| formula | space group | case | functional | remark | result | experiment |
|---|---|---|---|---|---|---|
| NiO | P42/mmc | - | PBEsol | - | volume per atom 9.6 A^3/atom | NiO (Fm-3m): volume 9.12 Å³/atom (diffraction) |
| sodium beryllium antimonide NaBeSb | #194 | - | HSE06 | - | volume per atom 23.1 A^3/atom | volume 23.10 Å³/atom (diffraction) |
| powellite (CaMoO₄) | - | +0.5% biaxial strain in the (110) plane | PBEsol | - | lowest zone-center optical phonon frequency (negative if imaginary) 103.8 cm⁻¹ | - |
| tungsten titanium carbide W₄TiC₅ | #38 | - | PBEsol | without LO-TO splitting | ω_max(Γ) 684 cm⁻¹ | - |
| LiTiRhGe | F-43m | on the lattice of LiHfRhGe | DD-RSH-CAM | - | computed band gap 1.52 eV | - |
| RuAgZn₂ intermetallic | #225 | - | PBEsol | - | DOS within ~0.2 eV of EF 0.339 states/eV per atom; Fermi velocity averaged over the Fermi surface 5.651 10⁵ m/s; polycrystalline shear modulus in the Voigt-Reuss-Hill approximation 62.85 GPa; E_Hill 167.3 GPa; elastic stiffness constant C11 208.7 GPa; elastic stiffness constant C12 143.5 GPa | - |
| Zn₈SeTe₇ | #111 | - | PET-MAD-S 1.6 (machine-learned potential) | - | polycrystalline shear modulus in the Voigt-Reuss-Hill approximation 24.28 GPa; E_Hill 62.41 GPa; elastic stiffness constant C11 69.60 GPa; elastic stiffness constant C12 37.56 GPa; elastic stiffness constant C13 38.21 GPa; elastic stiffness constant C33 68.76 GPa | - |
| Ca₃BN₃ | #123 | - | PBEsol | - | enthalpy of formation -1.16 eV atom⁻¹ | - |
| gallium aluminum nitride GaAlN₂ | #115 | +0.8% biaxial strain in the (001) plane | HSE06 | - | computed minimum direct energy gap 4.069 eV; strain energy 1.217 meV/atom; half-trace of the in-plane stress tensor (compression negative) 2.188 GPa | - |
| VWCN | #31 | - | HSE06 | - | DOS within ~0.2 eV of EF 0.066 states/eV per atom | - |
| CaAgI₂Br | #5 | - | PBEsol+D3(BJ) | - | conduction-band effective mass 0.28 m0 | - |
| lanthanum gold aluminum silicide La₃AuAl₃Si₂ | #189 | - | MS1 | - | volume per atom 22.3 A^3/atom | - |